Formula  Space group  Case  Method  Remark  Result  experiment
BaSrZr2O6  P4/mmm  -  SevenNet-0+D3(BJ) (machine-learned potential)  -  volume 14.9 Å³ per atom  -
Bi2Sb2SSe5  C2/m  -  PBE+D3(BJ)  -  volume 26.7 Å³ per atom  -
HfNbO4  Pmmn  (100)-oriented surface, 5.4-Å-thick slab  PW91  doubtful: it includes the strain energy of another functional's geometry  surface energy 1.28 J/m²  -
HfZr2TiO8  Amm2  -  r2SCAN  -  volume 10.9 Å³ per atom  -
Mg3Zn5O8  P3m1  Ga substituting for Zn (site 5 of 5), 1 in 15  PBEsol  -  lattice constant a 3.265 Å; lattice constant c 20.66 Å; mean distance from the doped site to its 4 nearest neighbours 1.895 Å; change in volume per atom 0.543 %  -
2H-WSSe  P63mc  sheet, 3 layers  PBE  -  mean electron effective mass 0.60 electron masses  -
Li2TaNbO6  C2  -  PBE  doubtful  hole mass (harmonic mean over directions) 1.503 m_e  -
NbWMo2Se8  P3m1  -  revPBE  -  density of states within about 0.4 eV of the Fermi level 0.217 states/eV per atom  -
TiMoN2  -  (10-10) slab, thickness ≈ 7 Å, C substituted for the outermost N  PBEsol  -  density of states within about 0.2 eV of the Fermi level 0.502 states/eV per atom  -
orthorhombic PdSi  -  (001)-oriented surface, 9.2-Å-thick slab  PBEsol  -  mean distance to the nearest neighbour 2.415 Å; distance between the film's outermost nuclei 8.003 Å; shortest distance between two atoms 2.395 Å  -
PbCdTe2  R-3m  (11-20) surface, 11.2 Å film  PBE  -  ionization potential 4.61 eV  -
RuCo3Al4  P4/mmm  -  PBEsol  -  formation energy -0.60 eV per atom  -
BiSb3SeTe5  Cm  -  PBE  -  formation energy -0.17 eV per atom  -
chalcopyrite CuInSe2  I-42d  (110)-oriented surface, 8.3-Å-thick slab  PBE  -  surface energy 0.32 J/m²  -
Ag12AlSiSb2  Fmm2  -  PBE  -  density of states within about 0.4 eV of the Fermi level 0.259 states/eV per atom  -
In2GaPAs2  P3m1  -  HSE06  -  computed band gap 0.52 eV  -
CdInAlO4  R3m  Pb_In, 1 in every 4, with +1.5% equibiaxial strain parallel to (0001) in the ordered crystal's frame  r2SCAN  doubtful: it includes the strain energy of another functional's geometry  substitution energy 2.61 eV  -
B2 PtAl  Pm-3m  neutral Al-on-Pt antisite, 32-atom cell  PBEsol  -  density of states within about 0.4 eV of the Fermi level 0.312 states/eV per atom  -
Sr2TiSnO6  C2/m  neutral V_Sr, periodic cell with 30 atoms  PBE  -  mean outward shift of the defect site's first shell of neighbours 0.084 Å; largest shift of a host atom 0.247 Å  -
W6Mo  C2/m  neutral W vacancy (next to 1 Mo and 7 W), 28-atom cell, W-rich  PBEsol  -  formation energy 3.47 eV  -
Fe6Co4NiPt  C2/m  -  PBEsol  -  density 10.04 g/cm³; mean distance to the nearest neighbour 2.438 Å; lattice constant a 7.498 Å; lattice constant b 6.525 Å; lattice constant c 5.877 Å; β of the conventional cell 108.4 °  -
LaNdO3  P3m1  -  HSE06  -  largest spin moment on one atom 2.810 μB  -
Ru2Al3  I4/mmm  neutral V_Al (next to 9 Al and 5 Ru), periodic cell with 25 atoms  PBEsol  -  density of states within about 0.4 eV of the Fermi level 0.463 states/eV per atom  -
alpha-PbO2-type SnO2  -  -  MACE-MPA-0+D3(BJ) (machine-learned potential)  -  volume 12.1 Å³ per atom  SnO2 (P42/mnm): volume 11.97 Å³/atom (diffraction)
LiInTe2  P4/mmm  neutral V_Te (next to 2 In and 4 Li), periodic cell with 32 atoms  PBEsol  -  mean outward shift of the defect site's first shell of neighbours 0.197 Å; largest shift of a host atom 0.225 Å  -
AlGaN2  P3m1  Ti_Al (site 3 of 3), 16.7% Ti substitution  revPBE  doubtful: the moment doesn't fit the electron count, so bands are partly filled on this k-mesh  net spin moment of the cell 0.654 μB; largest spin moment on one atom 0.552 μB  -
Al2In2P2AsSb  Pmm2  -  r2SCAN+D3(BJ)-ATM  -  volume 25.4 Å³ per atom  -
Li6GeMoO8  P2  neutral O_i, periodic cell with 32 atoms  PBE  -  largest shift of a host atom 0.650 Å  -
AlBN2  P-4m2  -  LDA  doubtful: the cell and its end members may not have kept one structure  energy of mixing from BN and AlN in the F-43m structure 338.1 meV/atom  -
HfZrV2S8  P1  -  MACE-MPA-0 (machine-learned potential)  -  bulk modulus 88 GPa  -
La2NCl3  Ibam  neutral N_i, 24-atom cell, chemical potentials of the pure elements  PBEsol  -  formation energy 1.67 eV  -
matlockite-type SrFBr  -  (100)-oriented surface, 6.3-Å-thick slab  PBEsol  -  ionization potential 5.51 eV  -